Computed values

Zn<sub>19</sub>Si<sub>9</sub>O<sub>36</sub>(SO<sub>4</sub>) [P1, #1] | DFT (r2SCAN) | cell volume per atom 11.5 Å³/atom
polonium(IV) oxide [Fm-3m, #225] | DFT (r2SCAN) | cell volume per atom 13.5 Å³/atom; vs experiment: volume = 15.33 Å³/atom (diffraction)
Li<sub>2</sub>CoF<sub>4</sub> [C2/m, #12] | PBE+U | cell volume per atom 12.0 Å³/atom
Hf<sub>2</sub>BiS [P-6m2, #187] | DFT (r2SCAN) | cell volume per atom 20.6 Å³/atom
Ti<sub>2</sub>ZnN MAX phase | DFT (r2SCAN) | cell volume per atom 13.0 Å³/atom
NaICl4 [P4/mcc] | DFT (r2SCAN) | cell volume per atom 29.3 Å³/atom
Ag<sub>2</sub>Cd<sub>5</sub>In<sub>4</sub>Se<sub>12</sub> [I222, #23] | r2SCAN+rVV10 | cell volume per atom 28.3 Å³/atom
LaCuSb2 [P4/nmm] | r2SCAN+rVV10 | cell volume per atom 24.7 Å³/atom